First-principles data

According to GGA-PBE, Ag<sub>3</sub>LaB<sub>2</sub> (P6/mmm, hexagonal) has a formation energy of 0.41 eV per atom.
According to PET-OMat-S (machine-learned potential), AuAgI<sub>2</sub> (I4/mcm, tetragonal) has a formation energy of 0.11 eV per atom.
According to SevenNet-0 (machine-learned potential), Nb<sub>2</sub>Si<sub>2</sub>C<sub>3</sub> (I4/mmm, tetragonal) has a formation energy of 0.25 eV per atom.
Experimentally, VAl3 (I4/mmm) has a formation enthalpy of -111 kJ/mol (at 298 K, by calorimetry). According to TPSS, D022 VAl3 (I4/mmm) (remark: doubtful: it includes the strain energy of another functional's geometry) has a formation energy of -0.30 eV per atom.
According to SevenNet-l3i5 (machine-learned potential), Nb2CP (P63/mmc) has a formation energy of -0.80 eV per atom.
According to GGA-PBE, Nb<sub>2</sub>TaZrN<sub>4</sub> (P4mm, tetragonal) has a formation energy of -1.16 eV per atom.
At the r2SCAN+rVV10 level, InB<sub>2</sub>N<sub>2</sub>P (I-4m2, tetragonal) shows a formation energy of -0.13 eV per atom.
According to r²SCAN, Cu<sub>2</sub>AgPt (I-4m2, tetragonal) has a formation energy of -0.01 eV per atom.